Formula  Space group  Functional  Remark  Calculated band-gap energy [eV]  experiment
BaSi(PO4)2  C2/m  DFT-HSE06  -  7.40  -
rhombohedral RhLaSi2  R-3m  DFT-r2SCAN  -  0.00  RhLaSi2 (oC16 (CeNiSi2 type), Cmcm): band gap 0 eV (a metal, no gap)
monoclinic BiTl2P2S7  C2/c  DFT-HSE06  -  2.78  -
monoclinic NbTaCe2N6  P2_1/c  DFT-r2SCAN  -  0.44  -
orthorhombic Pu3CsF9  Amm2  DFT-HSE06  -  1.16  -
cubic Ag2Se  Fm-3m  DFT-HSE06  -  0.00  Ag2Se (P212121): band gap 0.08 eV (293 K)
orthorhombic Ga4RhCa  Pmma  DFT-r2SCAN  -  0.00  -
triclinic V8BaO16  P-1  DFT-HSE06  -  1.30  -
orthorhombic Na2CoPO4F  Pbcn  DFT-HSE06  -  4.88  -
tetragonal NiFeZr2Sb2  I-42d  DFT-HSE06  -  0.94  -
ErCo(CN)6·4H2O  Cmcm  DFT-HSE06  4f levels left out  6.77  -
SrMg2H6  P4/mmm  DFT-HSE06  -  3.76  -
tetragonal Ce2CaSe2F4  I4/mmm  DFT-HSE06  -  2.02  -
tetragonal ordered Cd0.25Zn0.75Se  P-4m2  DFT-HSE06  -  2.11  Cd0.25Zn0.75Se (alloy, F-43m): band gap 2.46 eV (film, 15 K, photoluminescence)
cubic MoNaCs2F6  Fm-3m  r2SCAN+U  -  4.96  -
Ca3RhO6  R-3  DFT-HSE06  -  1.60  -
orthorhombic AuMn5Ti6  Immm  DFT-r2SCAN  -  0.00  -
tetragonal NaGdRe4O16·4H2O  P-4n2  DFT-r2SCAN  -  4.66  -
orthorhombic Ru2CoNb  Amm2  DFT-HSE06  -  0.00  -
GaH2P3O10·2H2O  P2/c  DFT-HSE06  -  7.47  -
orthorhombic Tl2SeOF4  Cmcm  DFT-HSE06  -  4.47  -
Cu2PdF8  C2/m  DFT-HSE06  -  2.96  -
monoclinic C15H13ClN2O  P2_1  DFT-HSE06  -  4.22  -
Na3GaBr4  Cmmm  DFT-HSE06  -  3.96  -
monoclinic Sr4AsI5  C2/m  DFT-HSE06  -  2.61  -
tetragonal SnBeAg2Te4  I-42m  DFT-HSE06  -  0.29  -
orthorhombic MnTeBr  Pmmn  r2SCAN+rVV10  -  0.00  -
monoclinic Mn2P3O10  P2_1/m  DFT-HSE06  -  0.51  -
orthorhombic SrB4O7  Pmn2_1  GW (G0W0 from r2SCAN)  -  10.84  optical gap 10.33 eV (orthorhombic Pmn21, optical absorption edge)
orthorhombic ZnSeO3  Pbca  DFT-HSE06  -  5.79  -
RbK2PdF6  P21/c  DFT-HSE06  -  2.81  -
rhombohedral ReLi2Cl6  R-3  DFT-HSE06  -  3.00  -